Computed values

r²SCAN+rVV10 gives As1 I1 Se1 (P2$_1$/c, No. 14) a shear modulus of 9 GPa and a Young's modulus of 23 GPa.
When TiC (Fm-3m) is measured, the shear modulus is 182 GPa (isotropic average of measured elastic constants) and the Young's modulus is 470 GPa (fcc). r²SCAN gives rock-salt TiC (Fm-3m) a shear modulus of 193 GPa and a Young's modulus of 466 GPa.
r²SCAN predicts that MnGa4 (Im-3m) has a shear modulus of 68 GPa and a Young's modulus of 162 GPa.
r²SCAN gives Lu1 Sm3 (P6$_3$/mmc, No. 194) a shear modulus of 24 GPa and a Young's modulus of 59 GPa.
In the lab, C (Fd-3m) shows a shear modulus of 536 GPa (diamond, Voigt average of single-crystal constants) and a Young's modulus of 1180 GPa (diamond, polycrystal, CVD diamond). r²SCAN+rVV10 gives C (Fd-3m, No. 227) a shear modulus of 550 GPa and a Young's modulus of 1175 GPa.
r²SCAN predicts that Bi6IO12 (R-3) has a shear modulus of 27 GPa and a Young's modulus of 72 GPa.
r²SCAN gives Ge2 Ni1 Pd1 (P2$_1$/m, No. 11) a shear modulus of 56 GPa and a Young's modulus of 149 GPa.
In the lab, ZnO (P63mc) shows a shear modulus of 44.2 GPa. In the lab, ZnO (wurtzite, P63mc) shows a Young's modulus of 124 GPa. r²SCAN predicts that rock-salt ZnO (Fm-3m, No. 225) has a shear modulus of 75 GPa and a Young's modulus of 198 GPa.
r²SCAN gives B2 Os2 Th1 (Fddd, No. 70) a shear modulus of 63 GPa and a Young's modulus of 173 GPa.
r²SCAN+U gives Ge1 O9 V3 (P4/ncc, No. 130) a shear modulus of 27 GPa and a Young's modulus of 56 GPa.
r²SCAN predicts that Al1 Ge1 Mo1 (Fdd2, No. 43) has a shear modulus of 108 GPa and a Young's modulus of 269 GPa.
r²SCAN+rVV10 gives ZnBeTe2 (P-4m2) a shear modulus of 32 GPa and a Young's modulus of 81 GPa.
r²SCAN gives Ni1 Sn1 (P6$_3$/mmc, No. 194) a shear modulus of 54 GPa and a Young's modulus of 143 GPa.
r²SCAN predicts that Al1 Cu1 Ni1 (Cmcm, No. 63) has a shear modulus of 64 GPa and a Young's modulus of 170 GPa.
GGA-PBEsol predicts that A15 Nb$_3$Ga (Pm-3n, No. 223) has a shear modulus of 44 GPa and a Young's modulus of 121 GPa.
r²SCAN+rVV10 predicts that Li1 Mg1 O4 Sb1 (P4$_1$22, No. 91) has a shear modulus of 68 GPa and a Young's modulus of 167 GPa.
r²SCAN gives ordered LiMg$_{0.5}$Zn$_{0.5}$N (I-42d, No. 122) a shear modulus of 90 GPa and a Young's modulus of 215 GPa.
r²SCAN+D4 predicts that Bi1 Sc1 Te3 (R3m, No. 160) has a shear modulus of 19 GPa and a Young's modulus of 47 GPa.
r²SCAN gives Al1 Pt5 Sc2 (Pbam, No. 55) a shear modulus of 43 GPa and a Young's modulus of 121.3 GPa.
r²SCAN predicts that beta-Na$_2$UO$_4$ (Pbca, No. 61) has a shear modulus of 32 GPa and a Young's modulus of 82 GPa.
GGA-PBEsol gives Ba1 Fe1 O3 (Pm-3m, No. 221) a shear modulus of 101 GPa and a Young's modulus of 251 GPa.
r²SCAN predicts that Al1 P1 Rb1 (C2/m, No. 12) has a shear modulus of 21 GPa and a Young's modulus of 52 GPa.
r²SCAN predicts that ordered In$_{0.5}$Al$_{0.5}$N (Pna2$_1$, No. 33) has a shear modulus of 90 GPa and a Young's modulus of 230 GPa.
r²SCAN gives KTlSe3 (Cmc21) a shear modulus of 8 GPa and a Young's modulus of 21 GPa.